First-principles data

Calculations on ordered Sc0.5Al0.5N (Pmmn, #59) with hybrid DFT (HSE06) yield a calculated minimum direct band gap of 2.041 eV.

With DFT (PBEsol), we obtain for Mn2AuGe (P4/mmm, #123) a magnetization M of 1.32 μB per atom.

Calculations on hexagonal cadmium selenide (-0.5% biaxial strain parallel to (0001)) with PET-OMat-S (machine-learned potential) yield a mean atomic volume of 29.7 Å³ per atom. Experiment gives unstrained CdSe (P63mc) a volume of 28.05 Å³/atom (diffraction).

With DFT (PBEsol), we obtain for In2Ga2As3Sb (P3m1) (at 2 GPa) (remark: without LO-TO splitting) a maximum zone-center phonon frequency (no LO-TO splitting) of 253 cm⁻¹.

With Stillinger-Weber (force field), we obtain for Hg4STe3 (P3m1) (remark: without LO-TO splitting) a maximum zone-center phonon frequency (no LO-TO splitting) of 315 cm⁻¹.

Calculations on PdRh2Al3 (P-3m1, #164) with TM yield a mean atomic volume of 13.5 Å³ per atom.

Calculations on Gd3NiAg2 (P4/mmm, #123) with MACE-MPA-0 (machine-learned potential) yield a softest optical mode frequency at q = 0 (negative if unstable) of 42.54 cm⁻¹.

Calculations on Hg4Zn3Se2Te5 (R3m, #160) ((11-20) biaxial strain, ε_∥ = +2.4%, ε_⊥ = 0) with hybrid DFT (HSE06) yield a calculated band gap of 0.00 eV.

With hybrid DFT (HSE06), we obtain for ordered Zn0.25Cd0.75Te0.75S0.25 (Cm, #8) a calculated band gap of 1.60 eV.

With SCAN, we obtain for calcium oxide (Cmcm, #63) a mean atomic volume of 14.9 Å³ per atom. When CaO (Fm-3m) is measured, the volume is 13.92 Å³/atom (300 K, diffraction).

With HISS, we obtain for MoSi2-type AlAu2 a mean atomic volume of 16.3 Å³ per atom.

With PET-OMAD-S (machine-learned potential), we obtain for Al3BN2P2 (P-4m2, #115) a Voigt–Reuss–Hill shear modulus of 72.86 GPa, a VRH Young's modulus of 187.4 GPa, a c11 of 234.4 GPa, a c12 of 79.60 GPa, a c13 of 115.4 GPa and a c33 of 227.4 GPa.

With MACE-MPA-0 (machine-learned potential), we obtain for ordered CoNiAs0.5P0.5 (Imma, #74) (remark: doubtful: the cell and its end members may not have kept one structure) a ΔH_mix relative to CoNiP (P4/nmm) and CoNiAs (P4/nmm) of 6.644 meV atom⁻¹.

With DFT (PBEsol), we obtain for TiRh7 (Fm-3m) (+3% biaxial strain in the (001) plane) (remark: without LO-TO splitting) a maximum zone-center phonon frequency (no LO-TO splitting) of 248 cm⁻¹.

With AM05, we obtain for ordered In0.5Al0.5BSb2 (Pmm2, #25) a mean atomic volume of 24.8 Å³ per atom.

With DFT (r2SCAN), we obtain for ordered Hf0.5Ti0.5SiC2 (P3m1, #156) a softest optical mode frequency at q = 0 (negative if unstable) of 48.06 cm⁻¹, a relative permittivity ε_r (electronic contribution, averaged over directions) of 11.02 and a directionally averaged long-wavelength refractive index of 3.319.